Calculated properties

In2B3N5 (space group I-4m2) (at 2 GPa) was studied in r2SCAN, where its volume equals 9.0 Å³ per atom.
Within PET-OMAD-S (machine-learned potential), cubic RhPSe (space group P2<sub>1</sub>3) is found to have a volume of 16.0 Å³ per atom.
orthorhombic Al<sub>2</sub>B<sub>4</sub>N<sub>3</sub>P<sub>3</sub> (space group C222) was studied in PBEsol, where its volume equals 10.1 Å³ per atom.
Within r2SCAN, rhombohedral ScWN<sub>3</sub> (space group R3c) is found to have a volume of 11.6 Å³ per atom.
tetragonal Li<sub>2</sub>O (space group P4<sub>2</sub>/mnm) (biaxially strained by -2.4% in the (110) plane) was studied in PET-OMat-S (machine-learned potential), where its volume equals 9.2 Å³ per atom. Measurements on unstrained Li2O (Fm-3m) find a volume of 8.23 Å³/atom (diffraction).
3R-MoSe2 (space group R3m) (+0.5% uniaxial strain along [1-100]) was studied in GFN1-xTB (tight binding), where its volume equals 20.2 Å³ per atom.
Within PET-OMAD-S (machine-learned potential), rhombohedral KNa<sub>2</sub>Au<sub>3</sub>P<sub>2</sub> (space group R-3m) is found to have a volume of 22.7 Å³ per atom.
Within r2SCAN+rVV10, Ba2CdF6 (space group Immm) is found to have a volume of 17.1 Å³ per atom.